With r²SCAN, we obtain for trigonal Cr5FeSe3Te3 in P3m1, #156 ((0001) in-plane biaxial strain of -1.5%) a calculated band gap of 0.00 eV. Calculations on Pt3TeSe5 in P31m with r2SCAN+rVV10 yield a calculated band gap of 0.00 eV. Calculations on tetragonal Sr2HfSnO6 in I4/m, #87 with TPSS yield a calculated band gap of 4.15 eV. Calculations on cubic Pb2SnTiO6 in Fm-3m, #225 ((001) in-plane biaxial strain of -1.5%) with GGA-PBE yield a calculated band gap of 2.44 eV. With GGA-PBEsol, we obtain for orthorhombic SnBe4SSe4 in Imm2, #44 a calculated band gap of 0.15 eV. With GGA-PBEsol, we obtain for CuAu-ordered GaP0.5As0.5 in P-4m2, #115 a calculated band gap of 1.04 eV. Measurements on GaP0.5As0.5 (alloy, F-43m) find a band gap of 2.0 eV (300 K). With GFN1-xTB (tight binding), we obtain for orthorhombic ordered W0.25Mo0.75S2 in Pmm2, #25 ((010) in-plane biaxial strain of +1.5%) (remark: doubtful: it relaxed to a cell whose proportions differ from the given one's by over 8%) a calculated band gap of 0.78 eV. Calculations on trigonal Al2NP in P3m1, #156 ((10-10) in-plane biaxial strain of -1.2%) with DFT-LDA yield a calculated band gap of 0.00 eV. Calculations on trigonal CaBe2As2 in P-3m1, #164 with GW (G0W0 from PBE) yield a calculated band gap of 1.46 eV. With DFT-LDA, we obtain for monoclinic Cs2HgCl4 in P21, #4 ((010) in-plane biaxial strain of +1.6%) a calculated band gap of 2.69 eV. Calculations on orthorhombic KAgAlF5 in Pmmm, #47 ([001], [100] shear strain component = +2.25%) with PBE+D3 yield a calculated band gap of 3.17 eV. With PBEsol0, we obtain for rhombohedral BiRu2AsO6 in R3, #146 (6 GPa) a calculated band gap of 0.00 eV. With GGA-PBEsol, we obtain for hexagonal YbC6 in P63/mmc, #194 ((0001) in-plane biaxial strain of -0.75%) a calculated band gap of 0.00 eV. Measurements on unstrained YbC6 (P63/mmc) find a band gap of 0 eV (a metal, no gap). With HSE06@PBE, we obtain for rhombohedral BaSrNBr in R3m, #160 a calculated band gap of 2.58 eV. With vdW-DF-C09, we obtain for monoclinic CoNi3Si8 in C2/m, #12 ((100) in-plane biaxial strain of -1%) a calculated band gap of 0.00 eV. Calculations on cubic Cs2NaBiF6 in Fm-3m, #225 with AM05 yield a calculated band gap of 4.99 eV. With HSE06@PBE, we obtain for trigonal InAlSeTe in P3m1, #156 ((0001) in-plane biaxial strain of +0.8%) a calculated band gap of 1.00 eV. Calculations on trigonal MgCd2ZnSe4 in P3m1, #156 with HSE06@PBE yield a calculated band gap of 1.92 eV. With vdW-DF2, we obtain for trigonal InGa2B3N6 in P3m1, #156 (3 GPa) a calculated band gap of 0.73 eV. Calculations on HfSSe in P3m1 (+0.75% uniaxial strain along [1-100]) with HSE06@PBE yield a calculated band gap of 1.34 eV. Calculations on orthorhombic SnSi2O6 in C222, #21 (ε_biax = +1.6% in the (001) plane, all other strains zero) with GGA-PBEsol yield a calculated band gap of 3.18 eV. With r²SCAN, we obtain for rhombohedral TaAl5 in R-3c, #167 (uniaxially strained by +2.25% along [0001]) a calculated band gap of 0.00 eV. With r²SCAN, we obtain for tetragonal K2PdH4 in I4/mmm, #139 a calculated band gap of 0.00 eV. Calculations on VNCl in Cmmm (at 6 GPa) with HSE yield a calculated band gap of 0.00 eV.